Computed values

According to DFT (LDA), Cs3TeO3F3 (R3) has a volume of 20.0 Å3/atom. According to EAM (force field), FeCoAl2 (P4/mmm) (P4/mmm order with 33% unlike pairs) has a volume of 13.2 Å3/atom. According to PET-MAD-S 1.6 (machine-learned potential), Pb2Cd2SeTe3 (I4/mmm) has a volume of 30.5 Å3/atom. According to DFT (PBEsol), MgBa₅ (C2/m) has a volume of 51.5 Å3/atom. At the DFT (r2SCAN) level, CaYB2S6 (R-3) (at 2 GPa) shows a volume of 21.9 Å3/atom. According to SevenNet-l3i5 (machine-learned potential), Al₄Mn₄WCr₃Mo₄ (P4̄3m) has a volume of 13.4 Å3/atom. According to DFT (r2SCAN), Al₅Ni₃Pt₂ (P4/mmm) has a volume of 12.8 Å3/atom. According to DFT (PBEsol), Fe3In2B2 (Cmmm) (no spin) has a volume of 11.4 Å3/atom. According to DFT (PBEsol), Hg₃S₂Se (P6₃mc) has a volume of 26.6 Å3/atom. At the DFT (r2SCAN) level, CoCuSn3 (P63mc) shows a volume of 19.3 Å3/atom. At the optB88-vdW level, Ga₂Ir₃Ta (P4/mmm) (at 5 GPa) shows a volume of 14.6 Å3/atom. At the DFT (LDA) level, CoTaSi (Pnma) shows a volume of 12.7 Å3/atom. According to HSEsol+SOC, CsCl-type InLa has a volume of 29.8 Å3/atom. According to PET-OMAD-S (machine-learned potential), In₃B₂SbAs₄ (Imm2) (-3.6% [100] uniaxial strain) has a volume of 22.3 Å3/atom. According to DFT (LDA), Li₂SiSO₆ (R3) has a volume of 8.2 Å3/atom. In the lab, unstrained CN6O (Pnma) shows a volume of 13.58 Å³/atom (150 K, diffraction). According to rev-vdW-DF2, CN₆O (Pnma) (+0.75% equibiaxial strain in (001)) (remark: doubtful: the pseudopotential, basis or grid may have caused an error) has a volume of 13.4 Å3/atom. At the BLYP level, BiInCsH (P3m1) (-2% equibiaxial strain in (0001)) shows a volume of 37.0 Å3/atom. According to DFT (PBEsol), ZrAu₂K₂Te₄ (C222) has a volume of 31.2 Å3/atom. According to DFT (r2SCAN), ordered In₀.₂₅Al₀.₇₅As (Pc) has a volume of 24.1 Å3/atom. According to LDA+U, Hf₂BiKO₆ (R3) has a volume of 13.4 Å3/atom. At the r²SCAN+D3(BJ) level, Hf2Zr2S7Se (P3m1) (+1% uniaxial strain along [0001]) shows a volume of 23.0 Å3/atom. At the DFT (r2SCAN) level, ordered ZnSe₀.₂Te₀.₈ (I4̄) shows a volume of 27.3 Å3/atom. Experiment gives C10H8N2 (P21/c) at ambient pressure a volume of 10.67 Å³/atom (100 K, diffraction). At the r²SCAN+rVV10 level, C10H8N2 (P21/c) (at 1.5 GPa) shows a volume of 9.1 Å3/atom. According to SOGGA, ordered Ba₀.₅Sr₀.₅Co₂P₄ (P4/mmm) (at 6 GPa) has a volume of 15.6 Å3/atom. According to r²SCAN+rVV10, GaAlTe2 (P-6m2) has a volume of 31.0 Å3/atom. At the DFT (r2SCAN) level, Hf₃CaSr₂O₉ (Pm) shows a volume of 13.3 Å3/atom. According to hybrid DFT (HSE06), Y₄PbCaO₈ (F4̄3m) has a volume of 16.3 Å3/atom. At the HSE06+D3(BJ) level, XeCl4 (I4/m) (at 4 GPa) shows a volume of 27.0 Å3/atom. At the hybrid DFT (HSE06) level, Al₂PtCo₃ (Cm) (remark: doubtful) shows a volume of 13.3 Å3/atom. As measured, LaTaO4 (Pbca) has a volume of 13.66 Å³/atom (diffraction). At the DFT (PBEsol) level, LaTaO4 (Pbca) shows a volume of 13.7 Å3/atom. According to SevenNet-l3i5+D3(BJ) (machine-learned potential), CIN (Pmmn) (remark: doubtful: it relaxed to a cell whose proportions differ from the given one's by over 8%) has a volume of 26.0 Å3/atom. According to DFT (PBEsol), Ti₂CN (C2/m) has a volume of 9.6 Å3/atom.